Computed values

crystal; symmetry; case; functional; calculated band gap [eV]; experiment
trigonal Ga3InSe2S2; P3m1, No. 156; at 1.5 GPa; HSE06@PBE; 1.73; -
wurtzite aluminum monophosphide; P63mc, No. 186; at 8 GPa; GW (G0W0@PBE); 2.70; AlP (F-43m) at ambient pressure: band gap 2.45 eV (300 K, indirect absorption edge)
Ge4SSeTe2; P1; -; rev-vdW-DF2; 0.59; -
InGa7Te3Se5; P3m1; +3.38% shear strain between [11-20] and [0001]; PBE0@PBE; 1.43; -